Simulation summary

With PET-OMat-S+D3(BJ) (machine-learned potential), we obtain for STeW (space group #160) a volume of 20.6 Å³/atom.
With PBEsol, we obtain for IrNiSi (space group F-43m) a density of states within about 0.2 eV of the Fermi level of 0.810 states/eV per atom and a mean Fermi velocity of 3.628 10⁵ m/s.
Calculations on MoS$_3$SeW (space group #156) (-4.5% uniaxial strain along [0001]) with PBE+D3(BJ) (remark: doubtful) yield a mean electronic relative permittivity of 13.93 and a long-wavelength refractive index (mean over directions) of 3.732.
With GFN1-xTB (tight binding), we obtain for ordered Si$_{0.5}$Sn$_{0.5}$ (space group #156) a shear modulus (Hill average) of 18.29 GPa, a Young's modulus (Hill average) of 50.10 GPa, an elastic constant C11 of 88.70 GPa, an elastic constant C12 of 59.22 GPa, an elastic constant C13 of 43.90 GPa and an elastic constant C33 of 103.7 GPa.
Calculations on ordered Mg$_{0.75}$Zn$_{0.25}$O (space group #123) (at 20 GPa) with PBEsol yield a volume of 8.6 Å³/atom.
With HSE06@PBE, we obtain for AgAsO$_4$Rb$_2$ (space group #11) a computed smallest direct gap of 3.211 eV.
Calculations on MnCoSb4 (space group P2/m) (+2% uniaxial strain along [100], other dimensions held) with PBEsol yield a density of states within about 0.2 eV of the Fermi level of 0.487 states/eV per atom, a spin polarisation near the Fermi level of -37.05 %, a largest spin moment on one atom of 2.159 μB, an energy relative to the unstrained cell of 4.139 meV/atom and a uniaxial stress, positive in tension of 3.412 GPa.
Experimentally, CdMnTe2 (alloy, F-43m) has a band gap of 2.2 eV (293 K, optical absorption edge). Calculations on CdMnTe2 (space group Cm) with PBE yield a computed band gap of 0.98 eV.